Compound & Space group & Theory & Atomic volume [A^3/atom] & measured \\
\hline
FeScO2 & R-3m & r2SCAN+U & 13 & - \\
AgF$_4$Zn & #14 & r2SCAN+rVV10 & 13 & - \\
LiO$_3$Re & #161 & DFT (PBE) & 10 & - \\
F$_5$MnNa & #15 & r2SCAN+U & 13 & - \\
Ir$_3$Li & #194 & r2SCAN meta-GGA & 13 & Ir3Li (Imm2): volume 13.57 Å³/atom (diffraction) \\
PbPt$_2$Y$_2$ & #127 & DFT (PBE) & 23 & - \\
CaRh3B2 & P6/mmm & r2SCAN meta-GGA & 13 & volume 12.98 Å³/atom (diffraction) \\
Cs$_2$F$_6$Hf & #164 & r2SCAN0 & 19 & volume 19.65 Å³/atom (diffraction) \\
B$_8$CeY & #65 & r2SCAN meta-GGA & 10 & - \\
Li$_2$Ni$_3$O$_6$Ti & #69 & r2SCAN+U & 9 & - \\
Ba2La2Cu2HgSiO10 & Fmm2 & r2SCAN meta-GGA & 14 & - \\
CoO & P-3m1 & r2SCAN+U & 10 & CoO (Fm-3m): volume 9.68 Å³/atom (diffraction) \\
GaIrNb & #216 & r2SCAN meta-GGA & 18 & - \\
Lu$_2$Mn$_2$O$_7$ & #227 & r2SCAN+U & 11 & - \\
Cs$_2$LiNbS$_4$ & #70 & DFT (PBE) & 34 & Cs2LiNbS4 (P-1): volume 30.37 Å³/atom (diffraction) \\
Ga$_2$GdPd & #63 & DFT (PBE) & 19 & - \\